DFT results

Calculations on ZnCdS₂ (space group #59) (2 + 2 superlattice) with PET-MAD-S 1.6 (machine-learned potential) yield a volume of 18.2 Å³/atom.
Experiment gives K2SeBr6 (Fm-3m) a volume of 30.91 Å³/atom (diffraction). With GGA-PBE, we obtain for K2SeBr6 (space group Fm-3m) a volume of 33.9 Å³/atom.
As measured, AlAg (R-3m) has a volume of 17.18 Å³/atom (diffraction). With r2SCAN+rVV10, we obtain for AlAg (space group #123) (1 + 1 superlattice) a volume of 16.3 Å³/atom.
Calculations on Mg₂Zn₂S₃Se (space group #8) (4 + 4 superlattice) with MACE-MPA-0+D3(BJ) (machine-learned potential) yield a volume of 21.8 Å³/atom.
Calculations on SnGeTe₂ (space group #160) (4 + 4 superlattice) with PET-OMat-S (machine-learned potential) yield a volume of 30.8 Å³/atom.
Calculations on Cd₂Hg₂SeSTe₂ (space group #25) (2 + 2 superlattice) with PET-OMat-S (machine-learned potential) yield a volume of 32.4 Å³/atom.
Calculations on CuPt-ordered Ga₂PAs with GFN1-xTB (tight binding) yield a volume of 23.2 Å³/atom.
Calculations on Ta₂Ti₂Si₃Ge (space group #47) (1 + 1 superlattice) with PET-MAD-S 1.6 (machine-learned potential) yield a volume of 15.4 Å³/atom.
Calculations on ZnCdSe₂ (space group #156) with MACE-MPA-0+D3(BJ) (machine-learned potential) yield a volume of 25.8 Å³/atom.
Calculations on Co2NiPdGeSi3 (space group Pm) (1 + 1 superlattice) with GGA-PBEsol yield a volume of 12.6 Å³/atom.
As measured, ThSn3 (Pm-3m) has a volume of 26.31 Å³/atom (diffraction). Calculations on AuCu3-type ThSn3 (space group Pm-3m) with GGA-PBEsol yield a volume of 25.7 Å³/atom.
Calculations on HfZrTi₂O₈ (space group #21) with SevenNet-l3i5+D3(BJ) (machine-learned potential) yield a volume of 12.9 Å³/atom.
Calculations on Cd2MgZnO4 (space group P-4m2) (2 + 2 superlattice) with MACE-MPA-0 (machine-learned potential) yield a volume of 14.5 Å³/atom.
Calculations on VNbO4 (space group I-4m2) with CHGNet 0.3.0 (machine-learned potential) yield a volume of 12.8 Å³/atom.
Calculations on In₃As₂Sb (space group #156) with GGA-PBEsol yield a volume of 30.3 Å³/atom.
Calculations on Cd₂STe (space group #156) with Stillinger-Weber (force field) yield a volume of 29.1 Å³/atom.
With MACE-MPA-0 (machine-learned potential), we obtain for Al₃Ga₃P₂As₄ (space group #115) (1 + 1 superlattice) a volume of 22.6 Å³/atom.
Calculations on Ni₂GeSi (space group #4) with GGA-PBE yield a volume of 12.4 Å³/atom.
Calculations on SrGa2 (space group I41/amd) with r2SCAN meta-GGA yield a volume of 25.1 Å³/atom.
With GGA-PBE, we obtain for Ga2NP (space group P3m1) a volume of 16.1 Å³/atom.
Calculations on B₄AsPSb₂ (space group #160) (1 + 1 superlattice) with PET-OMAD-S (machine-learned potential) yield a volume of 15.1 Å³/atom.
When LaBr3 (P63/m) is measured, the volume is 30.98 Å³/atom (diffraction). Calculations on hexagonal lanthanum bromide with GGA-PBEsol yield a volume of 30.2 Å³/atom.
In experiments on GaN (P63mc), the volume is 11.52 Å³/atom (diffraction). With RPBE, we obtain for wurtzite gallium nitride a volume of 12.4 Å³/atom.
Experimentally, Ti (P63/mmc) has a volume of 17.64 Å³/atom (diffraction). With PET-MAD-S 1.6 (machine-learned potential), we obtain for α-Ti (space group P63/mmc) a volume of 17.4 Å³/atom.
With r2SCAN meta-GGA, we obtain for HgZnSeS (space group P3m1) a volume of 24.3 Å³/atom.
Calculations on Co₂Pd₂GeSi₃ (space group #6) with GGA-PBEsol yield a volume of 13.2 Å³/atom.
With PET-OMat-S (machine-learned potential), we obtain for LuSc (space group #187) a volume of 27.1 Å³/atom.
Calculations on ThBi₃ (space group #221) with r2SCAN meta-GGA yield a volume of 30.4 Å³/atom.
With GGA-PBE, we obtain for MoGeSi (space group #107) a volume of 14.5 Å³/atom.
With PET-OMat-S (machine-learned potential), we obtain for Al₂MnNi (space group #123) a volume of 12.6 Å³/atom.
With GGA-PBEsol, we obtain for Cu₂ZnSnSe₂S₂ (space group #5) (1 + 1 superlattice) a volume of 21.0 Å³/atom.
Experiment gives VCo3 (P6/mmm) a volume of 11.21 Å³/atom (diffraction). With MACE-MPA-0 (machine-learned potential), we obtain for VCo₃ (space group #139) a volume of 11.1 Å³/atom.